Crystal, Space group, Case, Functional, Remark, Result, experiment
Ir2HgGa, Fm-3m, -, r2SCAN meta-GGA, -, lowest optical phonon frequency at Γ (imaginary shown as negative) 102.1 1/cm, -
Nb2Co3Cu, R-3m, -1% biaxial strain in the (10-10) plane, DFT (PBEsol), -, theoretical VBM–CBM gap 0.0 eV, -
C2H6N10O2, "P-1, no. 2", at 6 gigapascals, HSE06+D3(BJ), -, V/N 8 A^3/atom, "C2H6N10O2 (P-1) at ambient pressure: volume 8.73 Å³/atom (153 K, diffraction)"
Sc3Pd, Cmcm, -, DFT (PBEsol), -, V/N 21 A^3/atom, -
Cd2Pb2SeTe3, Fmm2, -, DFT (PBEsol), -, V/N 38 A^3/atom, -
Pb3Se2Te, "P2/m, no. 10", -, LAK, doubtful: it includes the strain energy of another functional's geometry, formation energy -0.6 eV per atom, -
Ga7As6Sb, "R3m, no. 160", "(0001) biaxial strain, ε = +3%", DFT (PBEsol), -, strain energy 17.57 meV per atom; average in-plane stress (tensile positive) 3.875 GPa, -
NaCaTlGe, "F-43m, no. 216", -, HISS, doubtful: the gap is so narrow that the bands may be crossed or inverted, theoretical VBM–CBM gap 0.1 eV, -
In5Zn, "Pmma, no. 51", in the unit cell of Mg5Zn, HSE12s, -, theoretical VBM–CBM gap 0.0 eV, -
Hf4Fe3Zn, P4/mmm, -, vdW-DF-cx, doubtful, electronic DOS in a window of about ±0.2 eV centered on the Fermi energy 0.560 states/eV per atom, -
Sn2CrTe2F2, "P-4m2, no. 115", -, HSEsol, not the ground state, maximum spin magnetic moment on a single atom 3.853 μB, -
Ge7C, "Pmm2, no. 25", -, PET-OMat-S (machine-learned potential), -, Debye characteristic temperature from elastic data 367.3 K, -
Pb3Hg3S2Se4, "P-3m1, no. 164", -, DFT (PBEsol), without LO-TO splitting, highest-frequency Γ mode without LO–TO splitting 228 1/cm, -
Sc3FeSn, "Pm-3m, no. 221", -, PET-OMat-S (machine-learned potential), -, V/N 22 A^3/atom, -
MgAl2Se4, "R-3m, no. 166", -, MS1, doubtful: it includes the strain energy of another functional's geometry, formation energy -1.1 eV per atom, -
CsZnCoH6, "P312, no. 149", -, r2SCAN meta-GGA, -, formation energy -0.2 eV per atom, -
MgMnCu4Zn2, "P4/mmm, no. 123", -, SCAN, doubtful: it includes the strain energy of another functional's geometry, formation energy -0.1 eV per atom, -
GaAsS4, "I-4, no. 82", in the unit cell of InAsS4, DFT (PBEsol), -, G_VRH 11.64 GPa; Young's modulus E in the Hill approximation 27.03 GPa; second-order elastic constant C11 26.90 GPa; second-order elastic constant C12 -3.45 GPa; second-order elastic constant C13 13.58 GPa, -
FeBi2PbO6, "R3, no. 146", "R3 ordered phase, 29% dissimilar pairs", HSE06 hybrid DFT, -, theoretical VBM–CBM gap 0.0 eV, -
fct CoPt, -, ferromagnetic alignment, DFT (PBEsol), -, electronic DOS in a window of about ±0.4 eV centered on the Fermi energy 1.188 states/eV per atom; spin polarization near EF -53.24 %; maximum spin magnetic moment on a single atom 1.811 μB, "CoPt (P4/mmm): ordered moment 1.7 μB (for Co, on a powder)"
MgHg5S6, C222, -, PBEsol+D3, without LO-TO splitting, highest-frequency Γ mode without LO–TO splitting 369 1/cm, -
In2Ni3As, R-3m, -, AM05, doubtful: it includes the strain energy of another functional's geometry, formation energy -0.1 eV per atom, -
PdInF6, "P2_1/c, no. 14", -, PBEsol+DMFT, -, long-time d-shell moment in the paramagnet (maximum over sites) 0.594 μB; maximum instantaneous local moment of a d shell 1.218 μB; QP mass enhancement 2.212, -
Ag8SF6, "R-3, no. 148", -, r2SCAN meta-GGA, -, direction-averaged hole mass mh (harmonic mean) 1.225 mₑ, -